| compound | symmetry | system | measured | method | remark | result |
|---|---|---|---|---|---|---|
| CuAl2 (10-10) | P-3m1, trigonal | thickness t = 10.0 Å | - | DFT (PBE) | - | electron work function 4.19 eV |
| Zn3Cd2MgS3Se3 | P31m, trigonal | - | - | PET-OMAD-S (machine-learned potential) | - | bulk modulus 59 GPa |
| Si7C | P-43m, cubic | B incorporated on the C sublattice, 1/4 substitution | - | DFT (PBEsol) | doubtful | electronic density of states near the Fermi level (within about 0.4 eV) 0.143 states/eV per atom |
| Hg2ZnCd9S12 | Cm, monoclinic | - | - | DFT (PBE) | doubtful: it includes the strain energy of another functional's geometry | ΔH_mix relative to Cd3ZnS4 (Cm) and Cd3HgS4 (Cm) -2.519 meV/atom |
| MoTaN | P4/nmm, tetragonal | O incorporated on the N sublattice, 1/8 substitution | - | DFT (PBE) | - | cell parameter a 3.096 Å; lattice parameter c 7.829 Å; ⟨d⟩ from the doped site to its 6 NNs 2.272 Å; ΔV/V (per-atom volumes) 0.288 % |
| ZnCd3Se2S2 | Pmm2, orthorhombic | - | - | DFT (PBE) | - | Voigt–Reuss–Hill shear modulus 18.60 GPa; Young's modulus (Voigt–Reuss–Hill average) 49.80 GPa; ΔH_mix relative to Cd3ZnSe4 (Pmm2) and Cd3ZnS4 (Pmm2) 8.507 meV/atom |
| As2O3 (arsenic trioxide) | Fdd2, orthorhombic | two-dimensional (2D) nanosheet, 3L | bulk As2O3 (monoclinic, P21/c): band gap 4.0 eV | HSE06@PBE | - | calculated minimum direct band gap 4.845 eV |
| Co2PtPdSi2 | P-4m2 | In substituting for Pd, 1 in 4 | - | DFT (PBE) | - | substitutional energy 1.53 eV |
| NbTaPdS6 | Cm, monoclinic | two-dimensional (2D) nanosheet, 2L | - | optB88-vdW | - | electronic density of states near the Fermi level (within about 0.2 eV) 0.162 states/eV per atom |
| wurtzite aluminum arsenide (10-10) | - | thickness t = 10.4 Å | - | DFT (PBEsol) | - | average nearest-neighbor distance 2.424 Å; slab thickness between the outermost nuclei 8.622 Å; shortest interatomic distance d_min 2.361 Å |
| Cu2Ni (111) | Fm-3m, cubic | thickness t = 9.5 Å | - | DFT (PBEsol) | doubtful: it includes the strain energy of another functional's geometry | surface formation energy 1.21 J m-2 |
| CrF3 (chromium(III) fluoride) | R-3c, rhombohedral | - | a = 4.986, c = 13.214 Å (time-of-flight neutron powder diffraction) | DFT (r2SCAN) | - | cell parameter a 4.894 Å; lattice parameter c 13.30 Å |
| β-silicon nitride (0001) | P63/m, hexagonal | thickness t = 5.9 Å | - | DFT (PBEsol) | - | ionization potential 6.18 eV |
| MoSSe | P-6m2, hexagonal | neutral S vacancy, 24 atoms per supercell, pure elements as reference | - | optB88-vdW | doubtful: it includes the strain energy of another functional's geometry | formation enthalpy 3.48 eV |
| Ge15Si | Pm, monoclinic | neutral Ge vacancy (site 15 of 15), 32-atom supercell | - | DFT (PBEsol) | - | calculated E_LUMO − E_HOMO 0.000 eV |
| InAl5 | C2/m | (010) surface, 13.6 Å film | - | DFT (PBE) | doubtful | electronic density of states near the Fermi level (within about 0.2 eV) 0.481 states/eV per atom |